Simulation summary

Sc2ZrTiCu8 (I4/mmm), on the lattice of Sc2ZrTiAg8
functional: DFT-r2SCAN
theoretical band gap: 0.0 eV

2-manganese tetraphosphide, biaxially strained by +2% in the (010) plane
functional: DFT-PBEsol
mean atomic volume: 15 Å³/atom
observed: unstrained MnP4 (P-1): volume 14.61 Å³/atom (diffraction)

Zr3CoPtNiAl3 (P-6)
functional: DFT-HSE06
D(E) averaged from about 0.2 eV below to about 0.2 eV above EF: 0.323 states/eV per atom

MgZn4Se2Te3 (R3m)
functional: rev-vdW-DF2
remark: doubtful: it includes the strain energy of another functional's geometry
ΔEf: -0.6 eV atom⁻¹

NaAgS (F-43m)
functional: PET-MAD-S 1.6+D3(BJ) (machine-learned potential)
ΔEf: -0.8 eV atom⁻¹

MnIrO3 (R-3)
functional: mBEEF
remark: not the ground state
D(E) averaged from about 0.2 eV below to about 0.2 eV above EF: 0.786 states/eV per atom
largest on-site spin moment: 4.154 Bohr magnetons

PtCu2Al (P4/mmm)
functional: MACE-MPA-0 (machine-learned potential)
mean atomic volume: 13 Å³/atom

Cu2GaBTe3Se (P1)
functional: r²SCANh
remark: doubtful: it includes the strain energy of another functional's geometry
ΔE_mix vs. I-4 Cu2GaBSe4 and I-4 Cu2GaBTe4: 14.76 meV per atom

Nb4Ir4Ga2BiSb (I-4)
functional: DFT-HSE06
ΔEf: -0.7 eV atom⁻¹

SrBi2O4 (R-3m)
functional: rVV10
theoretical band gap: 2.3 eV

BaMgS2O8 (R-3), +2.4% biaxial strain parallel to (10-10), zero out-of-plane strain
functional: DFT-r2SCAN
average nearest-neighbor distance ⟨dNN⟩: 1.648 Å
shortest Ba nearest-neighbour distance: 2.884 Å
distance from barium to the furthest atom in its first coordination sphere: 3.161 Å

ZnInNO (Pmc21)
functional: DFT-PBEsol
remark: doubtful: the gap is so narrow that the bands may be crossed or inverted
theoretical band gap: 0.1 eV

Ba2PdAuP2 (P-6m2)
functional: DFT-r2SCAN
stiffness matrix element C44: 31.57 GPa
Poisson's ratio νH in the Hill approximation: 0.279
polycrystalline longitudinal sound velocity: 4.059 km s⁻¹
transverse wave speed cT in a polycrystalline solid: 2.246 km s⁻¹
Debye temperature from elastic constants: 254.4 K

MgMoCu2 (P4/mmm)
functional: DFT (LDA)
mean atomic volume: 13 Å³/atom

Pb2HfTiSe6 (P-1)
functional: r²SCAN+rVV10+SOC
mean atomic volume: 26 Å³/atom

ZrSeS (Cm)
functional: SCAN+rVV10
mean atomic volume: 25 Å³/atom

Ru5TiSi4 (P4/mmm)
functional: DFT-HSE06
D(E) averaged from about 0.2 eV below to about 0.2 eV above EF: 0.121 states/eV per atom

V2In2N (R-3m)
functional: MACE-MPA-0 (machine-learned potential)
remark: doubtful: the cell is unstable against strain in DFT
Hill-averaged shear modulus GH: 39.38 GPa
Young's modulus E in the Hill approximation: 103.7 GPa
stiffness matrix element C11: 151.2 GPa
stiffness matrix element C12: 69.91 GPa
stiffness matrix element C13: 55.05 GPa
stiffness matrix element C33: 188.1 GPa

Hf4AlAsN2 (P-6m2)
functional: SCAN
mean atomic volume: 15 Å³/atom

HfSiGe2O8 (C2/m)
functional: DFT-PBEsol
bulk modulus B0: 236 GPa

barium metaniobate (C2/m)
functional: DFT-PBEsol
mean atomic volume: 15 Å³/atom
observed: BaNb2O6 (P21/c): volume 13.86 Å³/atom (diffraction)

H2Pb2SOI2 (Cm)
functional: r²SCAN+rVV10
mean atomic volume: 25 Å³/atom

MgLuCu3Ag (R3m)
functional: r²SCAN-L
mean atomic volume: 16 Å³/atom

CaRhNiGa2 (I-4m2)
functional: DFT-PBEsol
ΔEf: -0.6 eV atom⁻¹

Cu2Al3 (I4/mmm)
functional: HISS
D(E) averaged from about 0.2 eV below to about 0.2 eV above EF: 0.292 states/eV per atom

zirconium monosilicide (Fm-3m)
functional: DFT (LDA)
ΔEf: -0.8 eV atom⁻¹
observed: ZrSi (phase not stated): formation enthalpy -155 kJ/mol (298 K)

K3LiO2 (Ibam)
functional: DFT-HSE06
lowest zone-centre optic mode frequency (negative when imaginary): 23.67 cm⁻¹

antimony trifluoride (Ama2), at 1 gigapascals
functional: PET-OMAD-S+D3(BJ) (machine-learned potential)
lowest zone-centre optic mode frequency (negative when imaginary): 73.65 cm⁻¹

Li2SnGeSe3S (Cm)
functional: DFT-PBEsol
remark: without LO-TO splitting
highest Γ-point phonon frequency: 373 cm⁻¹

AgNi2AlO4 (I-42m), +2.4% biaxial strain parallel to (110), zero out-of-plane strain
functional: PBEsol+U
total magnetic moment per atom: 0.5 μB/atom

In2H2IBr3 (P3m1), using the Sc2H2IBr3 cell parameters
functional: rVV10
lowest zone-centre optic mode frequency (negative when imaginary): 25.67 cm⁻¹

calcium hydride (P4_2/mnm)
functional: DFT-PBEsol
lowest zone-centre optic mode frequency (negative when imaginary): 64.97 cm⁻¹